DFT results

Task: estimate the GAM result for monoclinic YGe [P21/m].
Answer: theoretical bandgap energy 0.0 eV
Experimentally, YGe (Cmcm) has a band gap of 0 eV (metallic, no gap).

Q: What does HSE06 give for monoclinic BaCa2I2Br4 [C2]?
A: The theoretical bandgap energy is 5.4 eV.

Task: estimate the r²SCAN+rVV10 result for cubic Zr2AgGa [Fm-3m].
Answer: theoretical bandgap energy 0.0 eV

Q: What does HSE06 give for tetragonal Cu2GaSi [P4/mmm] (fixed Ni2GaSi cell)?
A: The theoretical bandgap energy is 0.0 eV.

Q: What does DD-r²SCANH give for cubic MgTiIrGa [F-43m] ([111] axis strained uniaxially by +2%)?
A: The theoretical bandgap energy is 1.4 eV.

Q: What does B3LYP give for ZnSb2S [R3m]?
A: The theoretical bandgap energy is 1.5 eV.

Q: What does LDA give for CoGa2Se4 [I-42m]?
A: The theoretical bandgap energy is 0.0 eV.

Q: What does DD-PBE0 give for orthorhombic AlNbO4 [Cmmm] ([100] axis strained uniaxially by -1.5%)?
A: The theoretical bandgap energy is 3.4 eV.

Q: What does B1WC give for rhombohedral ordered Mg0.5Cd0.25Zn0.25Te [R3m]?
A: The theoretical bandgap energy is 2.1 eV.

Task: estimate the HSE06 result for monoclinic Ag3TlBi2O6 [C2/m].
Answer: theoretical bandgap energy 2.3 eV

Task: estimate the B3PW91 result for orthorhombic Ta2O5 [Cmmm] (at p = 3 GPa).
Answer: theoretical bandgap energy 3.9 eV
As measured, Ta2O5 (phase not stated) at ambient pressure has a band gap of 3.9 eV.

Q: What does HSE06 give for tetragonal K2Ca2BiAs [P4mm]?
A: The theoretical bandgap energy is 1.7 eV.

Q: What does AM05 give for monoclinic InAl7N5As3 [Pm]?
A: The theoretical bandgap energy is 0.0 eV.

Q: What does r2SCAN give for rhombohedral ordered Hg0.5Zn0.5S0.5Se0.5 [R3m]?
A: The theoretical bandgap energy is 0.6 eV.

Q: What does PBEsol give for trigonal Pb3Hf2SnO9 [P3m1] (fixed Pb3Hf2TiO9 cell)?
A: The theoretical bandgap energy is 2.9 eV.

Q: What does N12-SX give for Sr2IrH5 [I4mm]?
A: The theoretical bandgap energy is 1.2 eV.

Task: estimate the WC result for BaZnGe3 [I4mm].
Answer: theoretical bandgap energy 0.0 eV

Task: estimate the HSE06 result for SrNi2As2 [I4/mmm] (+1.5% biaxial strain in the (100) plane).
Answer: theoretical bandgap energy 0.0 eV
Measurements on unstrained SrNi2As2 (I4/mmm) find a band gap of 0 eV (a metal, no gap).

Q: What does B3LYP give for tetragonal CuMn2InS4 [I-42m]?
A: The theoretical bandgap energy is 2.6 eV.

Task: estimate the HSE06 result for rhombohedral BaSrNF [R3m].
Answer: theoretical bandgap energy 2.8 eV

Q: What does vdW-DF-cx give for orthorhombic HfSn2GeO8 [Cmm2]?
A: The theoretical bandgap energy is 1.9 eV.

Task: estimate the HSE06 result for rock-salt BaSe [Fm-3m].
Answer: theoretical bandgap energy 2.9 eV
In the lab, BaSe (Fm-3m) shows a band gap of 3.42 eV (NaCl type, single crystal, 2 K, indirect, X conduction band to Γ valence band).

Q: What does HSE03 give for rhombohedral RbSbTe2 [R3m] (fixed KSbTe2 cell)?
A: The theoretical bandgap energy is 0.9 eV.

Task: estimate the B1WC result for rhombohedral Ga2O3 [R-3].
Answer: theoretical bandgap energy 4.3 eV
When Ga2O3 (C2/m) is measured, the band gap is 4.8 eV (approximate).